Computed values

Formula; Symmetry; Case; Method; Remark; Result; experiment
Y2InGaAl2N6; P1, #1; -; PBE; -; mean nearest-neighbour (NN) distance of indium for a coordination number of 4 2.161 Å; -
full-Heusler Ni2MnSn; -; (110)-oriented surface, 4.3 Å thick film; PBE; -; magnetization M 1.14 μB/atom; -
GaAlNAs; Pmm2, #25; C incorporated on the N sublattice, 12.5% C substitution; PBE; -; "unit-cell parameter a 3.458 Å; cell length b 3.670 Å; c-axis lattice parameter 5.239 Å; average distance from the impurity site to the 4 nearest atoms 2.025 Å; change in average atomic volume 0.444 %"; -
α-HgS; -; Al incorporated on the Hg sublattice, 16.7% Al substitution; r2SCAN; -; calculated highest occupied to lowest unoccupied eigenvalue gap 0.000 eV; -
AlTaO4; C2/m, #12; (001)-oriented surface, 18.6 Å thick film; SevenNet-0 (machine-learned potential); -; surface energy γ 0.68 J m⁻²; -
Mg4CdSe5; Cm, #8; neutral Se vacancy (site 1 of 5), 30-site supercell, all Δμ = 0 relative to the elemental phases; PBE; -; energy of formation 3.47 eV; -
GaAlTe2; P3m1; sheet, 2 layers; PBE+D3; -; calculated direct gap E_g,dir 1.746 eV; -
L12 Pd3Fe; Pm-3m, #221; (111)-oriented surface, 8.8 Å thick film; PBE; doubtful; "N(E) within ~0.2 eV of E_F 0.828 states/eV per atom; spin polarization near E_F -41.19 %"; -
BiSbSe3; R3m, #160; two-dimensional crystal, 2L; PBEsol+D3; doubtful; ionization potential (IP) 5.41 eV; -
cuprite Cu2O; -; neutral Cu vacancy, 24-atom supercell, O-rich conditions; PBEsol; -; energy of formation -0.12 eV; -
Te2GeO6; P21/c; -; SevenNet-l3i5 (machine-learned potential); -; ΔH_f -1.23 eV/atom; -
BaNi2As2; C2/m, #12; (001)-oriented surface, 7.9 Å thick film; PBEsol; -; vacuum work function 3.96 eV; -
Cd2Zn2Se2TeS; P3m1, #156; neutral Cd antisite on the Te site, periodic cell with 32 atoms; PBEsol; -; "average outward movement of the atoms coordinating the defect site 0.056 Å; displacement d_max of the most displaced host atom 0.086 Å"; -
Ag2ClBr; R-3m, #166; Zn incorporated on the Ag sublattice, biaxially strained by -1.5% in the (0001) plane ({111} in cubic notation), 25% replaced by zinc; HSE06+D3(BJ); -; "calculated widest DOS gap near the Fermi level E_F 1.129 eV; calculated highest occupied to lowest unoccupied eigenvalue gap 0.000 eV"; -
HfZr4C2N3; Cm, #8; B incorporated on the C sublattice (site 1 of 2), 1 in every 6 substituted; PBEsol; -; "unit-cell parameter a 5.640 Å; cell length b 3.258 Å; c-axis lattice parameter 13.40 Å; average distance from the impurity site to the 6 nearest atoms 2.339 Å; change in average atomic volume 0.781 %"; -
Sc4CN3; Pm-3m; -; PBE; -; N(E) within ~0.4 eV of E_F 0.248 states/eV per atom; -
hexagonal La2O3; P-3m1; Y substituting for La, 1 in 12; LAK; -; "calculated widest DOS gap near the Fermi level E_F 4.359 eV; calculated highest occupied to lowest unoccupied eigenvalue gap 4.359 eV"; undoped La2O3 (P-3m1): band gap 6.0 eV (approximate)
TiTaRu2; P4/mmm, #123; -; r2SCAN; -; N(E) within ~0.4 eV of E_F 0.934 states/eV per atom; -
orthorhombic SiS2; Ibam, #72; P incorporated on the S sublattice, 1 in every 24 substituted; PBE+D3(BJ); -; "unit-cell parameter a 5.272 Å; cell length b 9.709 Å; c-axis lattice parameter 5.526 Å; average distance from the impurity site to the 2 nearest atoms 2.236 Å; change in average atomic volume -0.412 %"; -
In4As3Sb; R3m; -; PBE; -; calculated highest occupied to lowest unoccupied eigenvalue gap 0.000 eV; -
NaYbS2; R-3m, #166; (11-20)-oriented surface, 7.7 Å thick film; HSE06; 4f levels left out; calculated direct gap E_g,dir 3.589 eV; -
monoclinic Li2SO4; -; -; r2SCAN; -; cell volume per atom 11.7 Å^3/atom; volume 11.70 Å³/atom (diffraction)
Sr2CaReS6; I4/m, #87; -; r2SCAN; doubtful: the average over energy may be far from the value at the Fermi level itself, and can even change the other way; N(E) within ~0.4 eV of E_F 0.508 states/eV per atom; -
Mg3Zn4O7; R3m, #160; neutral Mg antisite on the Zn site (site 4 of 4), periodic cell with 42 atoms; vdW-DF-cx; -; "calculated widest DOS gap near the Fermi level E_F 1.455 eV; calculated highest occupied to lowest unoccupied eigenvalue gap 1.455 eV"; -
TaVN2; Imm2, #44; (100)-oriented surface, 4.3 Å thick film; PBEsol; -; surface energy γ 3.45 J m⁻²; -
HfZrO4; P21, #4; -; PBE; -; ΔH_f -3.44 eV/atom; -
zinc-blende GaAs; F-43m; (110) surface, 4.1 Å film; WC+SOC; -; calculated electronic band gap 1.50 eV; bulk GaAs (sphalerite, F-43m): band gap 1.43 eV (at Γ)
Ru2CoCuAl2; Cmmm, #65; (100)-oriented surface, 4.1 Å thick film; MACE-MPA-0 (machine-learned potential); -; surface energy γ 2.06 J m⁻²; -
TiO2; P3121, #152; F incorporated on the O sublattice, 1 in every 18 substituted; SevenNet-l3i5 (machine-learned potential); -; substitution energy -0.57 eV; -
Bi3SbSe2Te4; Cm; neutral Se vacancy (site 2 of 2), 30-atom cell, from the pure elements; PET-MAD-S 1.6 (machine-learned potential); doubtful: it includes the strain energy of another functional's geometry; energy of formation 1.73 eV; -
In4Sn3Pb; I-42m; -; rev-vdW-DF2; doubtful: it includes the strain energy of another functional's geometry; ΔH_f 0.09 eV/atom; -
ilmenite NiTiO3; R-3; -; PBE; -; ΔH_f -2.07 eV/atom; formation enthalpy -1202.4 kJ/mol (298 K)